Measurements on Li2ZrF6 (P-31m) find a = 4.973, c = 4.658 Å (diffraction).
Q: What does r2SCAN give for Li2ZrF6 (P-31m)?
A: The unit-cell edge length a is 4.951 angstrom, the unit-cell edge length c is 4.641 angstrom, the crystallographic density D<sub>x</sub> is 3.692 g/cm³ and the mean nearest-neighbour distance is 2.007 angstrom.

In the lab, MoIr (Pmma) shows a = 4.429, b = 2.752, c = 4.804 Å (diffraction, on the paper's own axes).
Q: What does PBEsol give for B19 MoIr (Pmma)?
A: The unit-cell edge length a is 4.409 angstrom, the b-axis lattice constant is 2.745 angstrom, the unit-cell edge length c is 4.797 angstrom, the crystallographic density D<sub>x</sub> is 16.48 g/cm³, the mean nearest-neighbour distance is 2.701 angstrom and the distance from iridium to the closest atom in its first coordination shell is 2.701 angstrom.

As measured, Co4N (Pm-3m) has a = 3.738 Å.
Task: estimate the r2SCAN result for Co<sub>4</sub>N (Pm-3m).
Answer: unit-cell edge length a 3.704 angstrom, crystallographic density D<sub>x</sub> 8.159 g/cm³ and mean nearest-neighbour distance 2.006 angstrom

Task: estimate the r2SCAN result for Sr<sub>2</sub>Ru<sub>4</sub>Si<sub>2</sub>AsP (Amm2) (-3% strain applied along the [010] axis).
Answer: unit-cell edge length a 5.926 angstrom, b-axis lattice constant 5.734 angstrom, unit-cell edge length c 10.70 angstrom, crystallographic density D<sub>x</sub> 6.774 g/cm³, mean nearest-neighbour distance 2.506 angstrom and distance from phosphorus to the closest atom in its first coordination shell 2.298 angstrom

Task: estimate the r2SCAN result for LaRuCo<sub>2</sub> (C2/m).
Answer: unit-cell edge length a 7.231 angstrom, b-axis lattice constant 4.175 angstrom, unit-cell edge length c 5.581 angstrom, crystallographic density D<sub>x</sub> 7.822 g/cm³, mean nearest-neighbour distance 2.530 angstrom and average distance from Ru to its 6 nearest neighbors 2.430 angstrom

Q: What does r2SCAN give for LaYBi (P4/nmm)?
A: The unit-cell edge length a is 4.677 angstrom, the unit-cell edge length c is 8.990 angstrom, the crystallographic density D<sub>x</sub> is 7.376 g/cm³, the mean nearest-neighbour distance is 3.351 angstrom and the average distance from Bi to its 9 nearest neighbors is 3.379 angstrom.

Task: estimate the r2SCAN result for Ti<sub>8</sub>PbGe<sub>3</sub> (Imm2) (under 5 GPa pressure).
Answer: unit-cell edge length a 4.517 angstrom, b-axis lattice constant 10.75 angstrom, unit-cell edge length c 7.843 angstrom, crystallographic density D<sub>x</sub> 7.046 g/cm³, mean nearest-neighbour distance 2.600 angstrom and distance from germanium to the closest atom in its first coordination shell 2.532 angstrom

When unstrained WO3 (orthorhombic, Pbcn) is measured, the density is 7160 kg/m³ (298 K).
Task: estimate the HSE06 result for β-WO<sub>3</sub> (Pbcn) (+0.5% strain applied along the [100] axis).
Answer: unit-cell edge length a 7.607 angstrom, b-axis lattice constant 7.710 angstrom, unit-cell edge length c 7.527 angstrom, crystallographic density D<sub>x</sub> 6.977 g/cm³, mean nearest-neighbour distance 1.775 angstrom and distance from tungsten to the closest atom in its first coordination shell 1.760 angstrom

Task: estimate the r2SCAN result for RhIn<sub>2</sub> (Cmc2<sub>1</sub>) (-1.5% strain applied along the [001] axis).
Answer: unit-cell edge length a 3.042 angstrom, b-axis lattice constant 13.27 angstrom, unit-cell edge length c 6.559 angstrom, crystallographic density D<sub>x</sub> 8.343 g/cm³, mean nearest-neighbour distance 2.665 angstrom and distance from indium to the closest atom in its first coordination shell 2.649 angstrom

Measurements on MoO2 (monoclinic, P21/c) find a density of 6.44 g/cm³.
Task: estimate the r2SCAN result for MoO2 (Fm-3m).
Answer: unit-cell edge length a 4.924 angstrom, crystallographic density D<sub>x</sub> 7.119 g/cm³, mean nearest-neighbour distance 2.132 angstrom and average distance from Mo to its 8 nearest neighbors 2.132 angstrom

Task: estimate the HSE06 result for Sr2Ca2Bi2S (I4/mmm) (-3% uniaxial strain along [001]).
Answer: unit-cell edge length a 5.252 angstrom, unit-cell edge length c 16.89 angstrom, crystallographic density D<sub>x</sub> 5.027 g/cm³, mean nearest-neighbour distance 2.908 angstrom, distance from bismuth to the closest atom in its first coordination shell 3.290 angstrom and longest Bi–X distance (X = first-shell neighbor) 3.787 angstrom

Task: estimate the r2SCAN result for MgTiRuIr (Imm2).
Answer: unit-cell edge length a 4.343 angstrom, b-axis lattice constant 4.350 angstrom, unit-cell edge length c 6.151 angstrom, crystallographic density D<sub>x</sub> 10.45 g/cm³, mean nearest-neighbour distance 2.661 angstrom and average distance from Mg to its 8 nearest neighbors 2.662 angstrom

Q: What does r2SCAN give for LiRh<sub>2</sub>In (Fm-3m)?
A: The unit-cell edge length a is 6.180 angstrom, the crystallographic density D<sub>x</sub> is 9.217 g/cm³ and the mean nearest-neighbour distance is 2.676 angstrom.

Task: estimate the r2SCAN result for NaHClBr (Cm) (+1.5% (100) biaxial strain).
Answer: unit-cell edge length a 7.479 angstrom, b-axis lattice constant 4.460 angstrom, unit-cell edge length c 6.778 angstrom, crystallographic density D<sub>x</sub> 2.263 g/cm³ and mean nearest-neighbour distance 1.903 angstrom

Q: What does r2SCAN give for CoPt<sub>8</sub> (I4/mmm) (under 10 GPa pressure)?
A: The unit-cell edge length a is 8.209 angstrom, the unit-cell edge length c is 3.853 angstrom, the crystallographic density D<sub>x</sub> is 20.72 g/cm³, the mean nearest-neighbour distance is 2.686 angstrom, the distance from cobalt to the closest atom in its first coordination shell is 2.697 angstrom and the longest Co–X distance (X = first-shell neighbor) is 2.700 angstrom.

In experiments on unstrained GeSb2Te4 (stable, layered, R-3m), the density is 6.467 g/cm³ (calculated from lattice parameters).
Task: estimate the r2SCAN+rVV10 result for GeSb2Te4 (R3m) (-1% biaxial strain in the (0001) plane).
Answer: unit-cell edge length a 4.180 angstrom, unit-cell edge length c 43.21 angstrom, crystallographic density D<sub>x</sub> 6.296 g/cm³, mean nearest-neighbour distance 2.952 angstrom, distance from antimony to the closest atom in its first coordination shell 2.972 angstrom and longest Sb–X distance (X = first-shell neighbor) 3.165 angstrom

Q: What does r2SCAN give for MgCdSTe (R3m)?
A: The unit-cell edge length a is 4.314 angstrom, the unit-cell edge length c is 21.42 angstrom, the crystallographic density D<sub>x</sub> is 4.276 g/cm³ and the mean nearest-neighbour distance is 2.607 angstrom.

Task: estimate the HSE06 result for Ag<sub>2</sub>Cu<sub>2</sub>TiTe<sub>4</sub> (I-42m) (+0.75% (001) biaxial strain).
Answer: unit-cell edge length a 6.162 angstrom, unit-cell edge length c 12.95 angstrom, crystallographic density D<sub>x</sub> 6.087 g/cm³, mean nearest-neighbour distance 2.649 angstrom, distance from titanium to the closest atom in its first coordination shell 2.635 angstrom and longest Ti–X distance (X = first-shell neighbor) 2.635 angstrom

Task: estimate the r2SCAN result for Cu<sub>2</sub>HgGeTe<sub>2</sub>SSe (Cm).
Answer: unit-cell edge length a 8.378 angstrom, b-axis lattice constant 8.433 angstrom, unit-cell edge length c 7.031 angstrom, crystallographic density D<sub>x</sub> 6.357 g/cm³, mean nearest-neighbour distance 2.430 angstrom and angle between the a and c axes of the conventional cell 126.3 °

Q: What does r2SCAN give for Ca<sub>4</sub>AuZn (P4/mmm)?
A: The unit-cell edge length a is 3.668 angstrom, the unit-cell edge length c is 13.30 angstrom, the crystallographic density D<sub>x</sub> is 3.924 g/cm³ and the mean nearest-neighbour distance is 3.133 angstrom.

Task: estimate the r2SCAN result for Au2Cu3 (R-3m).
Answer: unit-cell edge length a 4.887 angstrom, unit-cell edge length c 10.79 angstrom, crystallographic density D<sub>x</sub> 13.05 g/cm³ and mean nearest-neighbour distance 2.521 angstrom

Q: What does r2SCAN give for RbAgBr<sub>2</sub> (R-3m)?
A: The unit-cell edge length a is 4.439 angstrom, the unit-cell edge length c is 21.99 angstrom, the crystallographic density D<sub>x</sub> is 4.688 g/cm³ and the mean nearest-neighbour distance is 3.060 angstrom.

As measured, Bi4O7 (P-1) has a = 6.725, b = 6.995, c = 7.796 Å (295 K, synchrotron and neutron powder diffraction, on the paper's own axes).
Q: What does r2SCAN give for Bi<sub>4</sub>O<sub>7</sub> (P-1) (+1% (001) biaxial strain)?
A: The unit-cell edge length a is 6.835 angstrom, the b-axis lattice constant is 7.080 angstrom, the unit-cell edge length c is 7.781 angstrom, the crystallographic density D<sub>x</sub> is 9.032 g/cm³, the mean nearest-neighbour distance is 2.129 angstrom and the distance from oxygen to the closest atom in its first coordination shell is 2.066 angstrom.

Experiment gives unstrained RuO2 (P42/mnm) a = 4.49, c = 3.106 Å. Experiment gives unstrained RuO2 (tetragonal, P42/mnm) a density of 6.97 g/cm³ (relative density).
Q: What does r2SCAN give for rutile RuO<sub>2</sub> (+1.5% (110) biaxial strain)?
A: The unit-cell edge length a is 4.498 angstrom, the unit-cell edge length c is 3.153 angstrom, the crystallographic density D<sub>x</sub> is 6.929 g/cm³, the mean nearest-neighbour distance is 1.947 angstrom, the distance from oxygen to the closest atom in its first coordination shell is 1.929 angstrom and the longest O–X distance (X = first-shell neighbor) is 2.012 angstrom.